r²SCAN+rVV10 run on Cs4SnCl6 (R-3c) finished: volume = 36.6 Å³/atom
r²SCAN+rVV10 run on Na3AlTe3 (P2_1/c) finished: volume = 30.6 Å³/atom [expt.: volume 31.50 Å³/atom (diffraction)]
r²SCAN+rVV10 run on Na3Nd2PmTe6 (C2/m) finished: volume = 32.7 Å³/atom
DFT-r2SCAN run on Sc3Fe2Ga6 (Pnma) finished: volume = 16.2 Å³/atom [expt.: volume 16.18 Å³/atom (diffraction)]
DFT-r2SCAN run on CaSc3Ni8 (R3m) finished: volume = 13.8 Å³/atom
DFT-r2SCAN run on Mg6Co16Si7 (Fm-3m) finished: volume = 12.2 Å³/atom
r²SCAN+U run on MgCoAs2O7 (P21/c) finished: volume = 12.1 Å³/atom
DFT-r2SCAN run on Pd6CuAg2 (C2/m) finished: volume = 15.1 Å³/atom
r²SCAN+U run on Sr2NpMoO6 (P2_1/c) finished: volume = 14.3 Å³/atom
r²SCAN+rVV10 run on Y6SnSi2Te3 (C2/m) finished: volume = 28.1 Å³/atom
DFT-r2SCAN run on Sc2RhB6 (Pbam) finished: volume = 9.5 Å³/atom
DFT-r2SCAN run on Li4PtCrO6 (C2) finished: volume = 8.7 Å³/atom
r²SCAN+rVV10 run on Rb2CaCe2Se6 (C2/m) finished: volume = 33.8 Å³/atom
DFT-r2SCAN run on La5Ru2Au (I4/mcm) finished: volume = 27.5 Å³/atom
r²SCAN+U+rVV10 run on K6Mn3Br14 (P3) finished: volume = 33.1 Å³/atom
DFT-r2SCAN run on Sc3Rh2Pd (P4/mmm) finished: volume = 17.0 Å³/atom
r²SCAN+U run on Sr2FeAl3O8 (P2_1) finished: volume = 14.1 Å³/atom
DFT-r2SCAN run on WMnRhIr (Pmmm) finished: volume = 14.0 Å³/atom
r²SCAN+rVV10 run on Y5Sb4S (Immm) finished: volume = 27.9 Å³/atom
r²SCAN+U+rVV10 run on PbFe2Cl6 (C2/c) finished: volume = 26.3 Å³/atom
DFT-r2SCAN run on double perovskite La2MgTiO6 finished: volume = 12.2 Å³/atom [expt.: volume 12.10 Å³/atom (diffraction)]
r²SCAN+rVV10 run on Na2Ru(OH)6 (P-3) finished: volume = 8.8 Å³/atom
DFT-r2SCAN run on Ni5SiP (P4/mmm) finished: volume = 10.9 Å³/atom
DFT-r2SCAN run on Mg5Ga2 (Ibam) finished: volume = 20.1 Å³/atom [expt.: volume 20.68 Å³/atom (diffraction)]
r²SCAN+rVV10 run on Rb2SrUTe4 (P2/m) finished: volume = 39.6 Å³/atom
DFT-r2SCAN run on SmPdSi (Pnma) finished: volume = 19.6 Å³/atom
r²SCAN+rVV10 run on TlMnScTe3 (Cmcm) finished: volume = 29.7 Å³/atom
r²SCAN+rVV10 run on C9H6N6 (P-1) finished: volume = 9.6 Å³/atom [expt.: volume 10.11 Å³/atom (173 K, diffraction)]
r²SCAN+U run on Ca2CoNpO6 (P2_1/c) finished: volume = 12.7 Å³/atom
DFT-r2SCAN run on La3Mg4Si4 (Immm) finished: volume = 23.6 Å³/atom
DFT-r2SCAN run on SrP5 (Pnma) finished: volume = 21.6 Å³/atom
DFT-r2SCAN run on Pt5S4 (P2_1/c) finished: volume = 16.9 Å³/atom